First-principles data

Formula, Symmetry, Case, expt., Method, Remark, Result
titanium hydride, I4/mmm, on the lattice of ZrH2, -, PBEsol, -, "C13 14.24 GPa; C33 96.96 GPa; C44 23.18 GPa; ν (Hill average) 0.226; longitudinal wave velocity of the polycrystalline aggregate 5.320 km s⁻¹; speed of sound (shear waves, polycrystal) 3.167 km s⁻¹"
ordered VGe0.5Si1.5, C2, -, -, PET-OMat-S (machine-learned potential), -, cell volume per atom 13.3 Å^3/atom
Hf2Rh3Pt3B2, P4mm, -, -, r2SCAN, doubtful: it includes the strain energy of another functional's geometry, enthalpy of formation -0.73 eV atom⁻¹
MoSeTe, -, "sheet, -1.5% biaxial strain in its plane", -, AM05, doubtful, electron affinity (EA) 4.69 eV
H2MnFeO4, Pmc2_1, -0.5% uniaxial strain along [010], -, PBEsol, -, magnetic moment per atom 0.13 Bohr magnetons per atom
HfMoS5, I4mm, at 2 GPa, -, PBE, -, volume strain εV -3.906 %
PAsO4, Pnma, -, -, PBE+D3(BJ), -, longest As bond length in the first coordination shell 1.836 angstrom
germanium monosulfide, -, "nanosheet, on the lattice of GeSe", -, CHGNet 0.3.0 (machine-learned potential), without LO-TO splitting, highest phonon wavenumber at q = 0 (without LO–TO splitting) 210 cm-1
ordered Ta1.5Nb0.5O5, Pm, +0.5% uniaxial strain along [001], -, HSE06@PBE, -, theoretical lowest direct bandgap 4.337 eV
BaZrTe6, Amm2, "+1.5% biaxial strain in the (001) plane, other dimensions held", -, rev-vdW-DF2, doubtful, DOS near EF (about ±0.2 eV) 0.390 states/eV per atom
palladium antimonide, P6_3/mmc, started as wurtzite, -, PBEsol, -, cell volume per atom 24.1 Å^3/atom
GeSi5C6, P3m1, on the lattice of SnSi5C6, -, SCAN, -, harmonic average of the effective mass of holes over crystal directions 0.551 m_e
rock-salt RbCl, Fm-3m, -, -, AM05, doubtful, harmonic average of the effective mass of holes over crystal directions 1.901 m_e
ZrSnSSe3, -, "nanosheet, +1.2% uniaxial strain along a shortest lattice vector", -, PBEsol, -, theoretical band gap 0.00 eV
HfZr2TaN4, P3m1, -1.5% biaxial strain in the (0001) plane, -, PBE, -, ε⊥ (normal to the (0001) plane) 0.853 %
ordered W0.5Mo0.5Se0.75S0.25Te, -, "nanosheet, +1% biaxial strain in its plane", -, HSE06@PBE, -, theoretical band gap 1.63 eV
Cu2NiPbS4, I-4, -0.8% uniaxial strain along [001], -, SevenNet-0 (machine-learned potential), -, "ΔE vs. the undeformed cell 0.063 meV atom⁻¹; uniaxial stress (+ tensile, − compressive) -0.126 GPa"
delafossite copper indium oxide, R-3m, -2% uniaxial strain along [0001], unstrained CuInO2 (R-3m): volume 13.60 Å³/atom (diffraction), r2SCAN, -, cell volume per atom 13.7 Å^3/atom
CoCdCr4O8, F-43m, -, -, mBJ, not the ground state, largest local spin magnetic moment μ_spin 2.804 μB
LaN3O9, C222_1, -, -, PBEsol, -, density ρ 2.549 g/cm^3; ⟨dNN⟩ 1.393 angstrom; a 10.55 angstrom; b lattice parameter 11.67 angstrom; unit-cell edge length c 6.878 angstrom; average N-site bond length (4 nearest neighbors) 1.561 angstrom
Ge, P43212, -, "Ge (Fd-3m): shear modulus 54.5 GPa (isotropic aggregate from single-crystal data), Young's modulus 128 GPa", PBE, -, Hill-averaged shear modulus GH 41.90 GPa; polycrystalline Young's modulus (Hill) 98.95 GPa; C11 136.6 GPa; C12 19.35 GPa; C13 24.24 GPa
Sn2S3Se, P3m1, -, -, PBE+D3(BJ), doubtful: it relaxed to a cell whose proportions differ from the given one's by over 8%, DOS near EF (about ±0.2 eV) 0.362 states/eV per atom
K4V5O12, P-3m1, -, -, PBE+U, -, enthalpy of formation -2.32 eV atom⁻¹
ScGa2AlO6, R3, -1.5% biaxial strain in the (0001) plane, -, PBE, doubtful, harmonic average of the effective mass of holes over crystal directions 2.000 m_e
iron palladium, R-3m, -, "Fe0.5Pd0.5 (alloy, Fm-3m): saturation moment per atom 1.604 μB", revTPSS, -, magnetic moment per atom 1.65 Bohr magnetons per atom
fluorite titanium dioxide, -, at 6 GPa, "TiO2 (rutile, P42/mnm) at ambient pressure: highest zone-centre phonon 826 cm⁻¹ (Raman-active B2g mode)", r2SCAN, without LO-TO splitting, highest phonon wavenumber at q = 0 (without LO–TO splitting) 613 cm-1
InB5N3P3, P-6m2, -, -, rev-vdW-DF2, -, enthalpy of formation 0.50 eV atom⁻¹
La2Zr2O7, Fd-3m, "-2.4% uniaxial strain along [001], other dimensions held", -, PBEsol, -, "harmonic average of the effective mass of holes over crystal directions 0.802 m_e; ΔE vs. the undeformed cell 7.649 meV atom⁻¹; uniaxial stress (+ tensile, − compressive) -6.954 GPa"
ordered W0.5Mo0.5O3, P4cc, +2% biaxial strain in the (110) plane, -, PBEsol, -, ΔE vs. the undeformed cell 6.091 meV atom⁻¹; ⟨σ∥⟩ (tension positive) 2.872 GPa
TaNbO5, P2/m, +1.12% shear strain between [010] and [100], -, HSE06@PBE, "doubtful: the cells may differ in a second way, such as a distortion that only some of them made, so their differences needn't come from the stated change", theoretical band gap 3.70 eV
In2GaNSb2, P3m1, -, -, PBE, -, DOS near EF (about ±0.2 eV) 0.210 states/eV per atom; Hill-averaged shear modulus GH 19.57 GPa; polycrystalline Young's modulus (Hill) 51.71 GPa; C11 70.15 GPa; C12 34.91 GPa; C13 31.98 GPa
ordered In0.4Ga0.6P, R3m, at 2 GPa, -, PET-OMAD-S (machine-learned potential), without LO-TO splitting, highest phonon wavenumber at q = 0 (without LO–TO splitting) 377 cm-1